SnSi3 (R3m, #160) by r2SCAN => calculated bandgap 0.24 eV
face-centered cubic titanium by PET-OMAD-S (machine-learned potential) => C11 87.37 GPa, C12 103.5 GPa, C44 50.33 GPa
Sn (R-3m) by PBE+D3 (remark: doubtful) => average Fermi velocity 13.81 10⁵ m/s
titanium orthosilicate (Cmmm, #65) by BLYP => mean atomic volume 9.7 Å3/atom
BaSrHfTiO6 (Pmm2, #25) by B3LYP => calculated bandgap 4.47 eV
LaNiLi (P-62m, #189) by PBEsol (remark: doubtful: it includes the strain energy of another functional's geometry) => E_f -0.10 eV/atom
demicheleite-(Cl) (bismuth sulfochloride) by PBE+D3(BJ) => unit cell dimension a 7.780 Å, lattice parameter b 3.988 Å, cell parameter along the c axis 9.750 Å, density 6.071 g/cm³, nearest-neighbor distance averaged over all atoms 2.731 Å [experimental value: a = 7.7, b = 4, c = 9.87 Å (diffraction, on the paper's own axes), density = 6.04 g/cm³ (298 K, X-ray)]
Al8Te2Se3S3 (P3m1, #156), with the lattice vectors of Ga8Te2Se3S3 by PBE+D3(BJ) => calculated E_g (direct) 1.333 eV